crystal  space group  case  functional  remark  result  expt.
Zn2SSe  P3m1  +4.5% uniaxial strain along [11-20]  Stillinger-Weber (force field)  -  E(ε) − E(0) 11.32 meV atom⁻¹; uniaxial stress σ (positive in tension) 3.922 GPa  -
HfW2TiO8  Cmm2  +0.75% biaxial strain in the (001) plane  PET-OMAD-S (machine-learned potential)  -  atomic volume 11.4 Å^3/atom  -
SrAg2Si2  I4/mmm  +3% biaxial strain in the (001) plane, other dimensions held  PBE+D3  -  DOS near EF (about ±0.2 eV) 0.309 states/eV per atom; E(ε) − E(0) 15.86 meV atom⁻¹; ⟨σ∥⟩ (tension positive) 3.978 GPa  -
FePd  Pm-3m  -  SevenNet-0 (machine-learned potential)  not the ground state  relative energy E_rel vs. the CuPt-type polymorph 50.57 meV atom⁻¹  -
ScPbAsBr2  P-6m2  -  r2SCAN+rVV10  -  computed smallest direct gap 1.314 eV  -
15R-ZnS  -  -  DFT (PBEsol)  -  atomic volume 19.2 Å^3/atom  volume = 19.85 Å³/atom (15-layer polytype, diffraction)
MoSeTe  -  sheet  DFT-LDA  -  computed smallest direct gap 1.153 eV  -
ZnTe  P63mc  -  PET-MAD-S 1.6 (machine-learned potential)  -  lowest ω_opt(Γ) (< 0 if imaginary) 34.64 cm-1  -
AgCrS2  R3m  +2% uniaxial strain along [0001]  r2SCAN meta-GGA  -  total magnetic moment per atom 0.75 μB/atom  -
rhombohedral BiFeO3  R3c  +1% uniaxial strain along [0001]  MACE-MPA-0 (machine-learned potential)  not the ground state  atomic volume 13.2 Å^3/atom  unstrained BiFeO3 (R3c): volume = 12.46 Å³/atom (298 K, diffraction)
LaLuO3  P21/m  -  DFT (PBEsol)  doubtful  reciprocal of the direction-averaged inverse hole effective mass 4.971 m_e  -
Pb2TiSnO6  I4/m  -  DFT (PBEsol)  doubtful: it includes the strain energy of another functional's geometry  formation enthalpy -1.90 eV atom⁻¹  -
Pt4NiSi5  P3m1  -  revTPSS  doubtful: it includes the strain energy of another functional's geometry  formation enthalpy -0.45 eV atom⁻¹  -
TaW2Mo2  C2/m  -  r2SCAN meta-GGA  -  unit-cell edge length a 13.15 Å; unit-cell parameter b 4.493 Å; c 2.771 Å; ρ 15.18 g/cc; mean nearest-neighbour distance 2.735 Å; angle β between the conventional lattice vectors a and c 98.20 deg  -
VO2  I41/amd  -  SevenNet-l3i5 (machine-learned potential)  -  atomic volume 11.5 Å^3/atom  VO2 (P21/c): volume = 9.79 Å³/atom (diffraction)
MgZn2Te3  P3m1  at 2 GPa  MACE-MPA-0 (machine-learned potential)  -  atomic volume 30.1 Å^3/atom  -